Computed values

Q: What does r²SCAN+D3(BJ) give for the mercury vanadium sulfide HgVS2 (#26) (alternating spin-up and spin-down (100) planes)?
A: The density of states within about 0.4 eV of the Fermi energy is 0.348 states/eV per atom and the largest atomic spin magnetic moment is 0.801 Bohr magnetons.

Task: estimate the r²SCAN result for the Mg-Lu-Ga compound Mg3Lu4Ga (#123).
Answer: reflectance at 589 nm 58.09 %, refractive index at 589 nm 2.282, imaginary refractive index (589 nm) 3.318, refractive index at 193 nm 1.371 and imaginary refractive index (193 nm) 1.896

Q: What does rVV10 give for C2H6Zn (#14) (under 1 GPa pressure)?
A: The cell volume per atom is 8.9 Å3/atom.
Experimentally, C2H6Zn (P21/c) at ambient pressure has a volume of 10.61 Å³/atom (150 K, diffraction).

Q: What does PBEsol give for the U-Ru-Ga compound URuGa5 (#123) ([110]–[001] shear strain: +3.6%) (remark: not the ground state)?
A: The density of states within about 0.2 eV of the Fermi energy is 0.837 states/eV per atom, the spin polarization near the Fermi level is 7.00 %, the largest atomic spin magnetic moment is 1.302 Bohr magnetons, the strain energy E_s is 6.611 meV/atom and the tangential stress is 3.344 GPa.

Task: estimate the PET-OMAD-S (machine-learned potential) result for wurtz-stannite ZnCu2GeSe4 ((100) biaxial strain, ε = +1.6%).
Answer: cell volume per atom 21.8 Å3/atom
When unstrained ZnCu2GeSe4 (I-42m) is measured, the volume is 21.73 Å³/atom (diffraction).

Task: estimate the HSE06@PBE result for Cd5ZnS3Se3 (P3m1).
Answer: calculated band gap 1.52 eV

Task: estimate the r²SCAN-L result for Ca3Al3Si2TaO14 (#150).
Answer: cell volume per atom 11.9 Å3/atom

Task: estimate the PBEsol result for the Co-Sn-Al compound Co7SnAl4 (#164).
Answer: crystallographic density D_x 7.380 g/cc, ⟨d_NN⟩ 2.453 Å, unit-cell edge length a 4.010 Å, lattice parameter c 10.33 Å and mean distance between the Co site and its first-shell neighbors 2.648 Å